We ran DFT (PBEsol) on a two-dimensional crystal of ordered Zr0.5Ti0.5Te2 and found that its unit cell dimension a is 3.759 Å, its unit-cell parameter b is 6.598 Å, its average nearest-neighbor distance is 2.785 Å, its z_max − z_min of the atomic positions is 3.608 Å, its minimum first-shell coordination distance d_min of Zr is 2.856 Å and its maximum first-shell Zr–neighbour separation r_max is 2.863 Å.

When CuMnO2 (P-1) (at 3 GPa) is calculated with DFT (PBE), the magnetization M is 0.00 μ_B/atom.

We ran DFT (PBE) on delta′-dititanium nitride (I4_1/amd) (+3% biaxial strain in the (001) plane) and found that its perpendicular strain ε_⊥ along the (001) normal is -1.874 %.

When AgBiVO4 (P4_322) is calculated with PBE+U, the magnetization M is 0.14 μ_B/atom.

When Pb3Si5 (C222) is calculated with DFT (r2SCAN), the electronic density of states near the Fermi level (within about 0.2 eV) is 0.430 states/eV per atom.

We ran MS2 on Ag2YAuCl6 (Fm-3m) (remark: doubtful) and found that its electronic density of states near the Fermi level (within about 0.2 eV) is 0.142 states/eV per atom.

Experiment gives Ir3Si (I4/mcm) a formation enthalpy of -36.7 kcal/mol (298 K). When Ir3Si (Pm-3m) is calculated with DFT (PBE), the enthalpy of formation is -0.14 eV/atom.

When γ-indium monoselenide is calculated with PET-OMat-S+D3(BJ) (machine-learned potential), the cell volume per atom is 29.3 Å3/atom.

When Cu (Fm-3m) (at 5 GPa) is calculated with DFT (LDA), the electronic density of states near the Fermi level (within about 0.2 eV) is 0.280 states/eV per atom and the average Fermi velocity is 11.41 10⁵ m/s.

We ran DFT (PBE) on Hg4SSe2Te (P3m1) and found that its lowest ω_opt(Γ) (< 0 if imaginary) is 18.29 cm^-1.

We ran DFT (PBEsol) on ordered PbZr0.5Hf0.5O3 (P4/mmm) (remark: doubtful) and found that its electron effective mass is 0.26 m0.

We ran DFT (PBEsol) on AgZn (Pm-3m) (on the lattice of AgCd) and found that its electronic density of states near the Fermi level (within about 0.2 eV) is 0.285 states/eV per atom and its average Fermi velocity is 13.51 10⁵ m/s.

When ScGaP (P-62m) is calculated with DFT (PBEsol), the enthalpy of formation is -0.70 eV/atom.

When Ti3VSi3Ge (Pm) (+1% biaxial strain in the (010) plane) is calculated with DFT (PBEsol), the cell volume per atom is 14.3 Å3/atom.

We ran MACE-MPA-0 (machine-learned potential) on LuYAl2O6 (R32) and found that its cell volume per atom is 10.2 Å3/atom.

When Zr3Si3N8 (R3) (+1.6% uniaxial strain along [0001]) is calculated with DFT (PBE), the unit cell dimension a is 9.255 Å, the lattice parameter c is 6.855 Å, the crystal density is 4.605 g/cm3, the average nearest-neighbor distance is 1.818 Å, the minimum first-shell coordination distance d_min of N is 1.715 Å and the maximum first-shell N–neighbour separation r_max is 1.984 Å.

When unstrained CaMg2Bi2 (P-3m1) is measured, the hole mass is 0.46 m_e (single crystal, density-of-states mass from room-temperature Seebeck and Hall data). When CaMg2Bi2 (P-3m1) (+3% uniaxial strain along [0001]) is calculated with LDA (VWN), the directional harmonic mean hole mass ⟨1/m_h*⟩⁻¹ is 0.076 m0.

When ordered AuCl0.5Br0.5 (P3m1) is calculated with SevenNet-l3i5 (machine-learned potential) (remark: doubtful: it relaxed to a cell whose proportions differ from the given one's by over 8%; without LO-TO splitting), the highest-frequency Γ mode without LO–TO splitting is 234 cm^-1.

When KLi2PS4 (I-42m) is calculated with DFT (LDA), the bulk modulus K is 36 GPa.

Experimentally, BaCl2 (Pnma) has a formation enthalpy of -856.6 kJ/mol (298.15 K). We ran PBE+D3(BJ) on hexagonal barium chloride and found that its enthalpy of formation is -2.75 eV/atom.

In experiments on unstrained SiC (R3m), the volume is 10.36 Å³/atom (diffraction). When 4H-silicon carbide (P6_3mc) (-0.8% biaxial strain in the (11-20) plane) is calculated with EDIP (force field), the cell volume per atom is 10.3 Å3/atom.

We ran DFT (PBEsol) on FeCoO2 (P2/m) (remark: doubtful: the average over energy may be far from the value at the Fermi level itself, and can even change the other way) and found that its electronic density of states near the Fermi level (within about 0.4 eV) is 0.593 states/eV per atom.

When Cd2Zn3S3Te2 (R3m) (-0.5% biaxial strain in the (11-20) plane) is calculated with CHGNet 0.3.0+D3(BJ) (machine-learned potential), the cell volume per atom is 24.9 Å3/atom.

When lithium aluminum disulfide (P3m1) is calculated with MACE-MPA-0 (machine-learned potential) (remark: without LO-TO splitting), the highest-frequency Γ mode without LO–TO splitting is 560 cm^-1.